According to PBEsol, SnSiO4 (space group #65) has a volume of 10.0 Å³/atom.

According to GFN1-xTB (tight binding), wurtzite InAs (space group P63mc) (-1% biaxial strain in the (0001) plane) has a volume of 27.8 Å³/atom. Measurements on unstrained InAs (F-43m) find a volume of 27.79 Å³/atom (diffraction).

At the HSE06@PBE level, γ-In2S3 (space group P-3m1) shows a calculated band gap of 1.27 eV. In experiments on In2S3 (γ, P-3m1), the optical gap is 1.88 eV (300 K, As-doped, absorption).

At the r²SCAN+D3(BJ) level, Sc8Se3Te (space group #156) shows a calculated band gap of 0.00 eV.

According to PBE, 3C-metallic silver has a bulk modulus of 93 GPa. Experimentally, it has a bulk modulus of 100 GPa (fcc).

At the PBE level, Ni7AuIn4 (space group P-6m2) (at 16 GPa) shows a density of states within about 0.4 eV of the Fermi level of 0.603 states/eV per atom.

At the PBE+U level, Ni3CrLi4O8 (space group #166) shows a largest spin moment on one atom of 2.200 μB.

At the PBEsol level, yttrium(III) phosphide (YP) (space group #225) shows an energy of formation of -1.68 eV/atom. Experimentally, it has a formation enthalpy of -73.7 kcal/mol (NaCl type).

According to PBEsol, GaInPAs (space group #156) (biaxial ε∥ = -2.4%, (0001) plane) (remark: without LO-TO splitting) has a top optical phonon of 325 cm-1.

At the MACE-MPA-0+D3(BJ) (machine-learned potential) level, In4Ba5S7Te4 (space group #44) shows a volume of 31.5 Å³/atom. In experiments on In4Ba5S7Te4 (Imm2), the volume is 31.43 Å³/atom (293 K, diffraction).

According to PBEsol, NiCo3Si8 (space group #47) has a longest distance from Ni to its first shell of neighbours of 2.335 Å.

According to LAK, SnAuAg2 (space group #25) has a density of states within about 0.2 eV of the Fermi level of 0.246 states/eV per atom.

At the SevenNet-0 (machine-learned potential) level, Ni2HfSrSb2 (space group #160) shows a lowest optical phonon at the zone centre (negative if imaginary) of 70.34 cm⁻¹.

According to LDA (VWN), Co3IrRu2Ta2 (space group #12) has a density of states within about 0.2 eV of the Fermi level of 0.983 states/eV per atom.

At the PBEsol level, GaSc2YN4 (space group #8) shows a shortest distance from Sc to its first shell of neighbours of 2.125 Å and a longest distance from Sc to its first shell of neighbours of 2.403 Å.

According to HSEsol, CoVSi (space group #216) (biaxial ε∥ = +3%, (001) plane) has a calculated band gap of 1.25 eV.

According to LDA, MgFeO2 (space group Pmmm) has a net moment of 0.00 μB/atom.

At the PBEsol level, Ca2H3PO6 (space group #189) (remark: without LO-TO splitting) shows a top optical phonon of 3729 cm-1.

At the MACE-MPA-0 (machine-learned potential) level, TaSiC2 (space group P3m1) shows an elastic constant C44 of 41.48 GPa.

According to HSE06@PBE, Al2YN3 (space group #36) (+2% strain along the [010] axis, no transverse cell relaxation) has a calculated band gap of 3.66 eV.

At the GFN1-xTB (tight binding) level, Ga2InN3 (space group #8) (biaxial ε∥ = -1%, (100) plane) shows a volume of 14.1 Å³/atom.

At the WC level, elemental tantalum (Ta) (space group #139) shows a density of states within about 0.4 eV of the Fermi level of 1.190 states/eV per atom.

According to PBEsol, La2CoO4 (space group I4/mmm) (+1% biaxial strain in the (001) plane) has a strain normal to the (001) plane of -0.810 %.

According to WC, NiPt2CoGe4 (space group #6) (+1.6% [100] uniaxial strain) has a calculated band gap of 0.00 eV.